DFT results

| Formula | Symmetry | System | Method | Remark | Result | observed |
|---|---|---|---|---|---|---|
| orthorhombic GeS | - | 2D sheet, 2-layer slab | rev-vdW-DF2 | - | ionisation energy 5.11 eV | GeS (orthorhombic layered, Pnma): ionisation energy 5.74 eV (XPS) |
| La2Ni2Ga3Al | Cmmm | (100) surface, 4.2 Å film | PBE | - | DOS within ~0.2 eV of E_F 1.121 states/eV per atom | - |
| TiHf₂S₆ | - | 2D sheet | LDA | - | ionisation energy 6.27 eV | - |
| trigonal NbW₂MoSe₈ | P3m1 | point defect I(Se) (site 4 of 8), substituted fraction x = 1/24 | GFN1-xTB (tight binding) | - | DOS within ~0.4 eV of E_F 0.327 states/eV per atom | - |
| monoclinic Ru₂GeSi | P2₁ | - | PBEsol | without LO-TO splitting | highest Γ-point phonon frequency 435 1/cm | - |
| MoSiC2 | P-4m2 | neutral Si vacancy, 32-atom cell | LDA | - | DOS within ~0.4 eV of E_F 0.545 states/eV per atom | - |
| Sb₂As₂P₃I₃ | - | 2D sheet | HSE06@PBE | - | calculated energy gap 0.52 eV | - |
| monoclinic Si₆CGe₅ | Cm | point defect Ga(Si) (site 3 of 6), substituted fraction x = 1/18 | PBEsol | doubtful: it includes the strain energy of another functional's geometry | substitution energy E_sub 0.09 eV | - |
| Na3LiBr2Cl2 | Cmm2 | - | PBE | doubtful | hole effective mass (harmonic mean over directions) 2.998 mₑ | - |
| tetragonal MoN | I4/mmm | (110) slab, 8.0 Å thick film | PBE | - | DOS within ~0.2 eV of E_F 0.507 states/eV per atom | - |
| tetragonal Ba₂ZrPbO₆ | P4/mmm | - | PBE | - | average volume per atom 15.7 Å^3/atom | - |
| rhombohedral NaMoO₂ | R3̄m | (112̄0) slab, 8.5 Å thick film | r2SCAN | - | WF 2.27 eV | - |